First-principles data

Compound, Symmetry, Case, Method, Remark, Result, experiment
Zn4Ag7Mg, No. 65, (001) face, r2SCAN meta-GGA, -, work function 4.20 eV, -
ordered Hg0.5Zn0.5O, No. 166, -, r²SCANh, -, net magnetic moment μ 0.00 μB/atom, -
ε-VO(PO4), Cc, Zr on V's site, "r²SCAN, against HSE06's band edges", -, donor depth below Ec 2.47 eV, -
GaPtSe, No. 29, -, r2SCAN meta-GGA, -, crystallographic density Dx 10.09 g/cm^3; energy relative to competing phases 169 meV per atom; crystal binding energy relative to isolated atoms 4.15 eV/atom; electronic DOS g(EF) 0.63 per eV per atom, -
Nd3N2SeBr, No. 62, -, HSE06 hybrid DFT, 4f levels left out, theoretical smallest direct gap 1.91 eV; theoretical Eg^SOC 1.91 eV, -
Pd3Zr7, No. 123, -, r2SCAN meta-GGA, -, average volume per atom 20.3 Å^3/atom, -
alpha-Al2O3, R-3c, -, DD-RSH-CAM, -, bandgap calculated with the DD-RSH-CAM functional 10.12 eV, band gap = 9.0 eV
SnHgCu2Te2Se2, No. 5, (111) face, r²SCAN+rVV10, -, surface energy σ 0.46 J m⁻², -
BaZr(AsO4)2, C2/m, (11-2) surface, r2SCAN meta-GGA, -, surface energy σ 0.63 J m⁻², -
Sr16MnV7O32, C2/m, -, r²SCAN+U, -, G 70 GPa; Young's modulus E 180 GPa, -
LaGe3, No. 63, -, r²SCAN+rVV10, -, net magnetic moment μ 0.00 μB/atom, -
Au4Pd2Pm, No. 139, -, r2SCAN meta-GGA, -, G 36 GPa; Young's modulus E 100 GPa, -
Mg4Nb2O9, P-3c1, -, "derived from HSE06, and from the study of self-trapping (r²SCAN, with the carrier's self-interaction removed), with any spin-orbit correction", -, "theoretical bandgap with any SOC correction, minus the depth of the hole polaron level 3.06 eV", -
fergusonite NbTmO4, -, -, r2SCAN meta-GGA, -, formation enthalpy -3.51 eV/atom, -
Ge2N3H, No. 36, (110) face, r2SCAN meta-GGA, -, surface energy σ 1.36 J m⁻², -
chalcopyrite BeGeP2, -, -, r2SCAN meta-GGA, -, formation enthalpy -0.34 eV/atom, -
Ta3O6N, No. 8, Tc at the Ta position, "the study of a defect (r²SCAN, against HSE06's band edges)", -, mid-gap defect formation energy in the most favourable chemical-potential limit 3.49 eV, -
BiAg2Y5, No. 140, (114) face, r²SCAN+rVV10, -, surface energy σ 1.20 J m⁻², -
spinel Rh2CuS4, -, -, r2SCAN meta-GGA, -, average volume per atom 16.8 Å^3/atom, volume = 16.76 Å³/atom (diffraction)
Re3K2S6, No. 15, -, r²SCAN+rVV10, -, bulk modulus B 45 GPa, -
Al3SmSrO7, No. 35, (021) face, r2SCAN meta-GGA, may be polar, surface energy σ 1.57 J m⁻², -
LaMgH5, Cmcm, (111) surface, r2SCAN meta-GGA, -, electron affinity (semilocal DFT) 2.81 eV; ionisation energy I at the semilocal level 4.92 eV, -
GaO, No. 44, -, r²SCAN+rVV10, -, G 43 GPa; Young's modulus E 107 GPa, -
RhNb, No. 51, -, r2SCAN meta-GGA, -, net magnetic moment μ 0.00 μB/atom, -